1. cobalt digermanide (CoGe2) (P-3m1): PBE calculated E_g 0.00 eV; vs measured: CoGe2 (phase not stated): band gap 0 eV (metallic, no gap)
2. Cs2PbGeCl6 (Fm-3m): PBE calculated E_g 1.56 eV
3. ordered In0.8Ga0.2As (Imm2): WC calculated E_g 0.00 eV; vs measured: In0.8Ga0.2As (alloy, zinc blende, F-43m): band gap 0.51 eV (film, 300 K, photoluminescence)
4. Hf2S (P63/mmc), (10-10) surface, 5.9 Å film: PBE calculated E_g 0.00 eV
5. magnesium monoxide (MgO), (1 1 0) facet, 9.0 Å film: HSE06 calculated E_g 3.42 eV; vs measured: bulk MgO (rock-salt, Fm-3m): band gap 7.8 eV (approximate)
6. Li4RhH4 (I4/m), (001) surface, 8.1 Å film: PBEsol calculated E_g 0.00 eV
7. ordered HfSi0.5Ge1.5N4 (Cm): PBE0@PBE calculated E_g 3.05 eV
8. AlGa3O6 (Cm): HSE06@PBE calculated E_g 4.15 eV; vs measured: Al0.5Ga1.5O3 (alloy, monoclinic beta, C2/m): band gap 5.15 eV (film, XPS energy loss onset)
9. Bi2O2Se (I4/mmm), (100) surface, 7.7 Å film: PBE calculated E_g 1.31 eV
10. Ga3AlN4 (P3m1): PBE0@PBE calculated E_g 4.34 eV; vs measured: Ga3AlN4 (alloy, P63mc): band gap 3.95 eV (film, 106 nm, 300 K, spectroscopic ellipsometry)
11. ordered Si0.625Ge0.375 (P-43m): revTPSS calculated E_g 0.44 eV
12. ZnHfO3 (C2/m): PBE calculated E_g 3.43 eV
13. Hg2SiO4 (Fddd), sheet, 1 layer: HSE06@PBE calculated E_g 4.49 eV
14. cotunnite-type calcium difluoride, (0 1 0) facet, 7.1 Å film: HSE06@PBE calculated E_g 8.66 eV; vs measured: bulk CaF2 (fluorite, Fm-3m): band gap 12.0 eV
15. ordered Mg0.25Cd0.25Zn0.5Te (Cm), (0 1 0) facet, 8.8 Å film: LAK calculated E_g 2.45 eV
16. anti-K2NiF4-type Ca4P2O, (1 0 0) facet, 6.8 Å film: r²SCAN+rVV10 calculated E_g 0.00 eV
17. CaZn2AsSb (P3m1), (11-20) facet, 6.4 Å film: r²SCAN calculated E_g 0.84 eV
18. c-boron nitride, (1 1 0) facet, 8.9 Å film: RPBE calculated E_g 2.35 eV; vs measured: bulk BN (zincblende, F-43m): band gap 6.4 eV (300 K, indirect)
19. Mg4Ni3 (C2/m): r²SCAN+rVV10 calculated E_g 0.00 eV
20. BiSbS3 (C2/m): HSE06 calculated E_g 1.62 eV
21. GaAl2Sb3 (Cm): PBEsol calculated E_g 0.59 eV
22. InGaN2 (Cm): PBE0@PBE calculated E_g 2.12 eV; vs measured: In0.5Ga0.5N (alloy, wurtzite, P63mc): band gap 1.75 eV (film, 295 K, optical absorption)
23. Sn3PbS4 (Pm-3m): PBEsol calculated E_g 0.00 eV
24. ordered Sn0.25Si0.75 (Cmcm), (0 0 1) facet, 4.0 Å film, hydrogen-capped: PBEsol calculated E_g 1.99 eV